Simulation summary

At the r2SCAN0 level, CI3F (Pnma, #62) shows a computed smallest direct gap of 3.723 eV.

At the r2SCAN level, Au4Cu3In (I4/mmm, #139) (+1.6% [100] uniaxial strain) shows a cell length c of 14.19 angstrom, a density of 14.40 g/cm3, a mean nearest-neighbour (NN) spacing of 2.708 angstrom, a shortest In nearest-neighbour distance of 2.838 angstrom, a longest In bond length in the first coordination shell of 2.980 angstrom and a ⟨ε_⊥⟩ of -0.742 %.

According to HSE06, ordered Cs0.5Rb1.5PBr5 (Pmm2, #25) has a mean atomic volume of 37.9 Å³/atom.

According to HISS, Mn3Fe2Pt (P3m1, #156) (remark: not the ground state) has a magnetic moment per atom of 3.20 Bohr magnetons per atom.

According to r2SCAN, Sr2MgH6 (P-3m1, #164) (-1% [11-20] uniaxial strain) has a strain energy per atom of 0.404 meV atom⁻¹ and a uniaxial stress (tension positive) of -0.941 GPa.

At the PBEsol level, M'-erbium tantalate (in the ScTaO4 lattice) shows a magnetic moment per atom of 0.50 Bohr magnetons per atom.

At the HSE06 level, AlGa4NP4 (R3m, #160) ((0001) in-plane biaxial strain of -4.5%) shows a mean atomic volume of 17.1 Å³/atom.

At the HSE06+D3 level, strontium indate (SrIn2O4) (R-3m, #166) shows a computed smallest direct gap of 2.395 eV, an arithmetic mean of the Voigt and Reuss shear moduli of 35.31 GPa, an E_Hill of 95.41 GPa, an elastic tensor component C11 of 129.9 GPa, an elastic tensor component C12 of 74.76 GPa and an elastic tensor component C13 of 93.47 GPa. Experimentally, SrIn2O4 (tunnel structure, Pnma) has a band gap of 3.6 eV.

At the r2SCAN level, Ca2Rh (I4/mcm, #140) shows an E_form of -0.33 eV atom⁻¹.

At the LDA level, ZrTi3Bi2P2 (P3m1) (remark: without LO-TO splitting) shows a highest Γ-point phonon frequency of 420 cm^-1.

According to PBEsol+D3(BJ), orthorhombic antiperovskite Sr3SiO ((001) in-plane biaxial strain of +2.4%) has a computed band-gap energy of 0.33 eV. Experiment gives Sr3SiO (Pnma) an optical gap of 0.84 eV (from a Tauc plot for a direct gap, at room temperature, by diffuse reflectance, on a pressed powder).

According to r2SCAN, Pb6CdS7 (I4/mmm) (+0.5% biaxial strain in the (001) plane) has a mean atomic volume of 26.3 Å³/atom.

At the HSE06+D3 level, BiAsS3 (R3m) (on the lattice of BiAsSe3) shows a mean nearest-neighbour (NN) spacing of 2.659 angstrom and an average S-site bond length (first coordination sphere) of 2.749 angstrom.

At the r2SCAN+D3(BJ) level, copper(I) dicyanamide (CuC2N3) (Cmcm, #63) ([001]–[100] shear strain: +3.6%) shows a mean nearest-neighbour (NN) spacing of 1.293 angstrom, a shortest Cu nearest-neighbour distance of 1.797 angstrom and a longest Cu bond length in the first coordination shell of 1.797 angstrom.

At the r2SCAN level, hexagonal chromium disilicide shows a lowest zone-centre optic mode frequency (negative when imaginary) of 210.5 cm^-1.

At the r2SCAN level, Ga4TiO8 (C2/m, #12) (at 4 GPa) shows an orientationally averaged effective hole mass (harmonic average) of 3.147 m_0.